Computed values

- CaMoF6 (space group No. 14): r2SCAN+U cell volume per atom 17.5 Å³ per atom
- Lu3O4Cl (space group No. 63): r²SCAN cell volume per atom 15.9 Å³ per atom
- ordered AuI0.25Cl1.75 (space group No. 1): r²SCAN cell volume per atom 31.0 Å³ per atom
- CoFeSc2O6 (space group No. 146): PBE cell volume per atom 10.6 Å³ per atom
- Ca4Ga3 (space group No. 129): r²SCAN cell volume per atom 27.8 Å³ per atom
- elpasolite Cs2NaBiF6 (space group Fm-3m): r²SCAN cell volume per atom 19.2 Å³ per atom [lab value: volume 19.40 Å³/atom (diffraction)]
- Fe6Si2P (space group P-62m): PBE cell volume per atom 11.4 Å³ per atom
- Ca2BN2(N3) (space group No. 10): r²SCAN cell volume per atom 14.7 Å³ per atom
- Mn5Fe2S8 (space group Amm2): r²SCAN cell volume per atom 21.3 Å³ per atom
- NaSc(CN2)2 (space group No. 60): r²SCAN cell volume per atom 12.7 Å³ per atom
- LiReO4 (space group No. 152): r²SCAN cell volume per atom 17.0 Å³ per atom [lab value: LiReO4 (P-1): volume 14.47 Å³/atom (diffraction)]
- Y2(CN2)3 (space group No. 12): PBE cell volume per atom 13.0 Å³ per atom